| Crystal | Space group | System | Theory | Remark | Result | expt. |
|---|---|---|---|---|---|---|
| FePtNi₁₀ | C2/m | -2.4% uniaxial strain along [010], other dimensions held | DFT (PBEsol) | - | frequency of the lowest Γ-point optical mode (negative values denote imaginary frequencies) 113.0 1/cm | - |
| double perovskite Ba₂CaWO₆ | Fm3̄m | - | hybrid DFT (HSE06) | - | mean atomic volume 15 Å^3/atom | Ba2CaWO6 (I4/m): volume 14.81 Å³/atom (diffraction) |
| ZrGeO₄ | Cmmm | -1.5% biaxial strain in the (010) plane | hybrid DFT (HSE06) | - | computed minimum direct band gap 3.259 eV | - |
| ordered Ca₄Sn₀.₅Ge₀.₅P | I4/mmm | at 2 GPa | hybrid DFT (HSE06) | - | frequency of the lowest Γ-point optical mode (negative values denote imaginary frequencies) 76.28 1/cm | - |
| Cu₄Sn | I4/m | -0.8% biaxial strain in the (001) plane | mBEEF | - | density of states N(E) averaged over approximately E_F ± 0.2 eV 0.243 states/eV per atom; energy relative to the unstrained structure 1.497 meV per atom; mean in-plane stress σ_∥ (positive = tensile) -0.816 GPa | - |
| V₃Al | P4/mmm | - | hybrid DFT (HSE06) | - | formation energy from the elements -0.2 eV atom⁻¹ | - |
| PtCdAgZn | P4mm | - | hybrid DFT (HSE06) | doubtful: it relaxed to a cell whose proportions differ from the given one's by over 8%; without LO-TO splitting | highest phonon wavenumber at q = 0 (without LO–TO splitting) 176 1/cm | - |
| SnAs₂Se₄ | R3̄m | - | rVV10 | - | frequency of the lowest Γ-point optical mode (negative values denote imaginary frequencies) -42.70 1/cm | - |
| Cs2NaScH6 | Fm-3m | - | PET-MAD-S 1.6+D3(BJ) (machine-learned potential) | - | shear modulus (VRH average) 17.40 GPa; E_Hill 40.84 GPa; single-crystal elastic constant C11 37.91 GPa; single-crystal elastic constant C12 12.34 GPa; single-crystal elastic constant C44 21.38 GPa; VRH Poisson's ratio 0.174 | - |
| B2 FeSi | - | +1% biaxial strain in the (110) plane | CHGNet 0.3.0 (machine-learned potential) | - | frequency of the lowest Γ-point optical mode (negative values denote imaginary frequencies) -117.2 1/cm | - |
| HgPb3Se3Te | R3m | at 2 GPa | DFT (r2SCAN) | - | frequency of the lowest Γ-point optical mode (negative values denote imaginary frequencies) 25.05 1/cm | - |
| CuGeF₆ | P1̄ | -1.5% biaxial strain in the (001) plane | DFT (r2SCAN) | - | mean atomic volume 11 Å^3/atom | - |
| AlB₃N₄ | P4̄3m | - | PBEsol on HSE06 bands + SOC | - | orientation-averaged electron mobility at 300 K 761.8 cm²/(V s); longitudinal electron mobility (parallel to stress, 300 K) 761.8 cm²/(V s); average electron mobility perpendicular to the stress at 300 K 761.8 cm²/(V s); isotropically averaged hole mobility (T = 300 K) 147.1 cm²/(V s); hole mobility along the stress direction at 300 K 147.1 cm²/(V s); mean transverse hole mobility μ_h (⊥ loading axis, T = 300 K) 147.1 cm²/(V s) | - |
| CsZn₂GaSe₄ | I222 | - | hybrid DFT (HSE06) | - | frequency of the lowest Γ-point optical mode (negative values denote imaginary frequencies) -33.39 1/cm | - |
| In2S2Se | Imm2 | - | r2SCANh | - | computed band gap 1.2 eV | - |
| ScZrSnC | P-3m1 | - | hybrid DFT (HSE06) | - | single-crystal elastic constant C33 222.7 GPa; single-crystal elastic constant C44 74.81 GPa; VRH Poisson's ratio 0.230; isotropic aggregate V_P 6.025 km/s; v_t (polycrystal) 3.567 km/s; Debye temperature from elastic constants 448.7 K | - |
| Sc₄S₃O₄ | Amm2 | - | DFT (r2SCAN) | - | formation energy from the elements -3.0 eV atom⁻¹ | - |
| Cu3Au-type Pt₃Pb | - | - | DFT (r2SCAN) | without LO-TO splitting | highest phonon wavenumber at q = 0 (without LO–TO splitting) 150 1/cm | - |
| CsBaSrO₆I | R3 | - | DFT (PBEsol) | - | Debye temperature from elastic constants 256.9 K | - |
| ordered Cs₀.₅Rb₀.₅VAs₂ | F4̄3m | - | LAK | - | density of states N(E) averaged over approximately E_F ± 0.2 eV 0.523 states/eV per atom | - |
| Ta₂NbW₃ | Cmmm | - | DFT (PBEsol) | - | formation energy from the elements -0.1 eV atom⁻¹ | - |
| CuSi₂P₃ | Imm2 | at 9 GPa | DFT (r2SCAN) | without LO-TO splitting | highest phonon wavenumber at q = 0 (without LO–TO splitting) 575 1/cm | - |
| Zr₂CO | R3̄m | at 6 GPa | MACE-MPA-0 (machine-learned potential) | - | mean atomic volume 12 Å^3/atom | - |
| Zr₃B₄ | Immm | - | DFT (PBEsol) | - | formation energy from the elements -0.9 eV atom⁻¹ | - |